Simulation summary

monoclinic Ca3Cu3O16P4 (P2_1/c) by r²SCAN -> hydrostatic pressure coefficient of the energy gap 3.8 meV/GPa, calculated band gap volume deformation potential -0.28 eV, calculated V(∂E_g^dir/∂V) -0.24 eV, d ln M/d ln V 0.07, inverse volume compressibility 73.4 GPa
Sr4Se3S (P2/c) by r2SCAN+rVV10 -> hydrostatic pressure coefficient of the energy gap -43.5 meV/GPa, calculated band gap volume deformation potential 2.11 eV, calculated V(∂E_g^dir/∂V) 2.11 eV, inverse volume compressibility 48.5 GPa
Zn2SnO4 (Cmmm) by r²SCAN -> hydrostatic pressure coefficient of the energy gap 29.0 meV/GPa, calculated band gap volume deformation potential -4.76 eV, calculated V(∂E_g^dir/∂V) -4.75 eV, inverse volume compressibility 164 GPa [expt.: Zn2SnO4 (inverse cubic spinel, Fd-3m): bulk modulus = 150 GPa (300 K, high-pressure synchrotron powder XRD)]
rhombohedral Br8GeMn3 (R-3m) by r2SCAN+U+rVV10 -> hydrostatic pressure coefficient of the energy gap -44.7 meV/GPa, calculated band gap volume deformation potential 0.86 eV, calculated V(∂E_g^dir/∂V) 1.90 eV, d ln M/d ln V 0.02, inverse volume compressibility 19.3 GPa
Ca3MnO4 (C2/m) by r2SCAN+U -> hydrostatic pressure coefficient of the energy gap -29.9 meV/GPa, calculated band gap volume deformation potential 3.74 eV, calculated V(∂E_g^dir/∂V) 3.77 eV, d ln M/d ln V 0.07, inverse volume compressibility 125 GPa
trigonal Hf2Se3Te (P-3m1) by r2SCAN+rVV10 -> hydrostatic pressure coefficient of the energy gap -79.5 meV/GPa, calculated band gap volume deformation potential 2.06 eV, calculated V(∂E_g^dir/∂V) 1.20 eV, inverse volume compressibility 25.9 GPa
Gd3AlO6 (Cmc21) by r²SCAN -> hydrostatic pressure coefficient of the energy gap 15.1 meV/GPa, calculated band gap volume deformation potential -2.20 eV, d ln M/d ln V 0.02, inverse volume compressibility 146 GPa
Cu2O4Se-II by r²SCAN -> hydrostatic pressure coefficient of the energy gap -2.0 meV/GPa, calculated band gap volume deformation potential 0.11 eV, calculated V(∂E_g^dir/∂V) 0.38 eV, d ln M/d ln V 0.05, inverse volume compressibility 58.0 GPa [expt.: Cu2O4Se (cubic, P213): bulk modulus = 74.8 GPa (quoted from earlier high-pressure experiment)]
C14H18Cl2N2O2 (P-1) by r2SCAN+rVV10 -> hydrostatic pressure coefficient of the energy gap -69.4 meV/GPa, calculated band gap volume deformation potential 0.99 eV, calculated V(∂E_g^dir/∂V) 1.13 eV, inverse volume compressibility 14.3 GPa
cubic Ba2IrO6Zn (Fm-3m) by r²SCAN -> hydrostatic pressure coefficient of the energy gap -5.2 meV/GPa, calculated band gap volume deformation potential 0.72 eV, calculated V(∂E_g^dir/∂V) 0.72 eV, d ln M/d ln V 0.15, inverse volume compressibility 140 GPa
tetragonal Ba2N4TiZr (P4mm) by r²SCAN -> hydrostatic pressure coefficient of the energy gap -10.0 meV/GPa, calculated band gap volume deformation potential 1.04 eV, calculated V(∂E_g^dir/∂V) 1.02 eV, inverse volume compressibility 104 GPa
monoclinic Cs4FeO4 (P2_1/c) by r2SCAN+U -> hydrostatic pressure coefficient of the energy gap 39.1 meV/GPa, calculated band gap volume deformation potential -0.87 eV, calculated V(∂E_g^dir/∂V) -0.89 eV, d ln M/d ln V 0.06, inverse volume compressibility 22.2 GPa
monoclinic Cl4CrLi2 (C2/c) by r2SCAN+U -> hydrostatic pressure coefficient of the energy gap -80.7 meV/GPa, calculated band gap volume deformation potential 2.32 eV, calculated V(∂E_g^dir/∂V) 2.05 eV, d ln M/d ln V 0.08, inverse volume compressibility 28.7 GPa
rhombohedral MgO3Pt (R3c) by r²SCAN -> hydrostatic pressure coefficient of the energy gap 17.2 meV/GPa, calculated band gap volume deformation potential -3.45 eV, calculated V(∂E_g^dir/∂V) -3.52 eV, inverse volume compressibility 201 GPa
rhombohedral Cs3H18N9Y2 (R-3c) by r²SCAN -> hydrostatic pressure coefficient of the energy gap 255 meV/GPa, calculated band gap volume deformation potential -4.53 eV, calculated V(∂E_g^dir/∂V) -4.53 eV, inverse volume compressibility 17.7 GPa
monoclinic As2Se3 (P2_1/m) by r2SCAN+rVV10 -> hydrostatic pressure coefficient of the energy gap -111 meV/GPa, calculated band gap volume deformation potential 2.63 eV, calculated V(∂E_g^dir/∂V) 3.56 eV, inverse volume compressibility 23.7 GPa [expt.: As2Se3 (amorphous): bulk modulus = 14.038 GPa (298 K, isothermal, ultrasonic interferometry); As2Se3 (phase not stated): pressure slope of the gap = -140 meV/GPa (single crystal, 274 K, absorption edge shift at 2.00 eV photon energy, optical absorption edge)]
B2O3-II by r²SCAN -> hydrostatic pressure coefficient of the energy gap 62.2 meV/GPa, calculated band gap volume deformation potential -10.6 eV, inverse volume compressibility 171 GPa [expt.: bulk modulus = 169.9 GPa (XRD equation of state)]
CuAuF4 (P-1) by r²SCAN -> hydrostatic pressure coefficient of the energy gap 6.3 meV/GPa, calculated band gap volume deformation potential -0.18 eV, calculated V(∂E_g^dir/∂V) 0.39 eV, d ln M/d ln V 0.01, inverse volume compressibility 28.5 GPa
cubic RbSi (P-43n) by r²SCAN -> hydrostatic pressure coefficient of the energy gap 140 meV/GPa, calculated band gap volume deformation potential -2.18 eV, calculated V(∂E_g^dir/∂V) -2.18 eV, inverse volume compressibility 15.6 GPa
orthorhombic AgBHg2S4 (Pmn2_1) by r²SCAN -> hydrostatic pressure coefficient of the energy gap 48.8 meV/GPa, calculated band gap volume deformation potential -3.27 eV, calculated V(∂E_g^dir/∂V) -3.22 eV, inverse volume compressibility 67.0 GPa
orthorhombic F7SbZn (Imma) by r²SCAN -> hydrostatic pressure coefficient of the energy gap -121 meV/GPa, calculated band gap volume deformation potential 0.97 eV, calculated V(∂E_g^dir/∂V) 0.97 eV, inverse volume compressibility 8.0 GPa
hexagonal F6GeRb2 (P6_3mc) by r²SCAN -> hydrostatic pressure coefficient of the energy gap 108 meV/GPa, calculated band gap volume deformation potential -2.74 eV, calculated V(∂E_g^dir/∂V) -2.74 eV, inverse volume compressibility 25.3 GPa
Pb4Zr3TiO12 (Cm) by r²SCAN -> hydrostatic pressure coefficient of the energy gap -14.8 meV/GPa, calculated band gap volume deformation potential 1.81 eV, inverse volume compressibility 122 GPa
rhombohedral AuCs3S2 (R-3c) by r2SCAN+rVV10 -> hydrostatic pressure coefficient of the energy gap 135 meV/GPa, calculated band gap volume deformation potential -2.63 eV, calculated V(∂E_g^dir/∂V) -2.63 eV, inverse volume compressibility 19.4 GPa